Compound  Space group  Method  Volume [Å³/atom]  lab value
Ga3Al2PSb4  R3m  PET-OMAD-S (machine-learned potential)  27.0  -
tetragonal Pd5AlGe  P4/mmm  DFT-PBEsol  15.0  -
tetragonal MgNb2Si2  P4/mbm  BLYP  16.8  -
orthorhombic ammonium bromide (NH4Br)  Imm2  mBEEF  13.6  NH4Br (P-43m): volume = 10.67 Å³/atom (diffraction)
tetragonal tungsten trioxide  P4/ncc  DFT-PBEsol  13.6  volume = 13.74 Å³/atom (diffraction)
hexagonal Ag5In  P-62m  HISS  18.3  -
inverse perovskite La3SnN  -  SevenNet-l3i5 (machine-learned potential)  26.8  -
IrRhPt4Al4  C2/m  DFT-r2SCAN  15.1  -